Simulation summary

| Compound | Symmetry | System | Method | Remark | Result | experiment |
|---|---|---|---|---|---|---|
| In₂Al₃As₃P₂ | R3m | - | r²SCAN | - | theoretical density 4.135 g cm⁻³; mean distance to the closest neighbouring atom 2.437 angstrom; a 4.081 angstrom; c-axis lattice parameter 49.91 angstrom; average of the 4 shortest interatomic distances from the P site 2.485 angstrom | - |
| ScV₅ | Cmmm | - | GGA-PBEsol | without LO-TO splitting | highest phonon wavenumber at q = 0 (without LO–TO splitting) 273 cm-1 | - |
| PtAu | R3̄m | - | r²SCAN | - | mean atomic volume 16.3 Å3/atom | - |
| Bi₄Te₃S₃ | Pmn2₁ | +1.5% shear strain between [010] and [100] | rVV10 | - | ΔE vs. the undeformed cell 0.017 meV per atom; shear stress 0.013 GPa | - |
| Hf₂NbC₂N | I4mm | - | GGA-PBEsol | - | in-plane ρ_0 × λ (⊥ c) 8.996 10⁻¹⁶ Ω m²; c-axis resistivity–mean free path product 17.70 10⁻¹⁶ Ω m²; Poisson's ratio (Voigt–Reuss–Hill average) 0.214; v_L (polycrystal) 6.829 km/s; polycrystalline transverse sound velocity 4.120 km/s; elastic-constant Debye temperature T_D 599.8 K | - |
| Nb₂GaB | Cm | - | HISS | - | mean atomic volume 14.9 Å3/atom | - |
| NaICl2 | R-3m | - | r²SCAN | - | lowest zone-center optical phonon frequency (negative if imaginary) -58.64 cm-1 | - |
| Ba₃SrTa₂O₉ | P3̄m1 | - | vdW-DF | - | ΔH_f -3.41 eV per atom | - |
| K₂TaNbO₆ | R3 | - | PET-OMAD-S (machine-learned potential) | - | energy of mixing ΔE_mix (reference states: KNbO₃ and KTaO₃, both in space group R3̄) 1.717 meV per atom | - |
| Pt₂Ni₂CuRu₃ | Fmmm | +2% biaxial strain in the (001) plane | PET-MAD-S 1.6 (machine-learned potential) | without LO-TO splitting | highest phonon wavenumber at q = 0 (without LO–TO splitting) 253 cm-1 | - |
| silver metaborate (AgBO₂) | I4̄2d | - | GGA-PBEsol | - | ΔH_f -1.45 eV per atom | - |
| cristobalite-type PNO | I2₁2₁2₁ | - | HSE | - | calculated E_g^dir 7.273 eV | - |
| Mg₄CdS₅ | R3m | on the lattice of Mg4CdSe5 | GGA-PBEsol | - | calculated E_g^dir 1.821 eV | - |
| BaLaSi2Ge2 | P-3m1 | - | r2SCAN+D3(BJ) | - | mean density of states in a window of roughly ±0.2 eV centred on E_F 0.447 states/eV per atom | - |
| Zr₄PdAg | Cmmm | - | rev-vdW-DF2 | - | ΔH_f -0.30 eV per atom | - |
| In₂GaAl₂As₅ | R3m | on the lattice of In2GaAl2P5 | HISS | - | calculated E_g^dir 1.952 eV | - |
| caesium hexafluoroosmate(V) (CsOsF₆) | R3̄m | - | GGA-PBEsol | - | calculated VBM–CBM gap 1.26 eV | - |
| TaRuN₂ | Pmma | - | GGA-PBEsol | - | mean atomic volume 10.0 Å3/atom | - |
| Sr₂NiCuP₂ | P6̄m2 | - | r²SCAN | doubtful | Drude plasma energy ħω_p along the c axis 0.143 eV; c-axis resistivity–mean free path product 3284 10⁻¹⁶ Ω m² | - |
| Co₂Ir₂Ni | Cm | - | r²SCAN | - | mean separation ⟨d⟩ between iridium and its 12 closest neighbors 2.600 angstrom; mean separation ⟨d⟩ between cobalt and its 12 closest neighbors 2.593 angstrom | - |
| cinnabar CdTe | P3121 | -1.2% biaxial strain in the (10-10) plane | Stillinger-Weber (force field) | without LO-TO splitting | highest phonon wavenumber at q = 0 (without LO–TO splitting) 144 cm-1 | unstrained CdTe (F-43m): highest zone-centre phonon 141 cm⁻¹ (Raman scattering) |
| MgTiAuZn | F4̄3m | - | RPA@r2SCAN | - | ΔH_f -0.31 eV per atom | - |
| antiperovskite tetracobalt nitride | - | - | r2SCAN+SOC | - | total magnetic moment per atom 1.35 μB/atom | - |
| Ti₄ZnPd | Cmmm | - | HSE | - | ΔH_f -0.35 eV per atom | - |
| zinc-blende SiGe | F4̄3m | - | GFN1-xTB (tight binding) | - | mean atomic volume 23.1 Å3/atom | - |
| Ag₂GeTe₂S | Cmc2₁ | - | r2SCAN+rVV10 | - | ΔH_f -0.11 eV per atom | - |
| SrZrCo₂ | P4/mmm | - | r²SCAN | - | mean atomic volume 19.7 Å3/atom | - |
| strontium yttrate (SrY₂O₄) | Fd3̄m | on the lattice of SrIn2O4 | mTASK | - | calculated E_g^dir 6.502 eV | unstrained SrY2O4 (Pnma): band gap 6.1 eV (vacuum-ultraviolet reflectance) |
| KInC₂O₆ | R3̄ | +0.8% biaxial strain in the (0001) plane | DFT-LDA | - | mean atomic volume 12.6 Å3/atom | - |
| K₂SnSe₃ | P1̄ | -0.5% biaxial strain in the (001) plane | PET-OMAD-S (machine-learned potential) | - | ΔE vs. the undeformed cell 0.114 meV per atom; average in-plane stress (tensile positive) -0.106 GPa | - |
| SnGe₂Se₆ | C2/m | - | DFT-LDA | - | mean atomic volume 22.4 Å3/atom | - |
| Hf₂CN₄ | P3̄m1 | +2% uniaxial strain along [0001] | vdW-DF-cx | - | calculated E_g^dir 2.848 eV | - |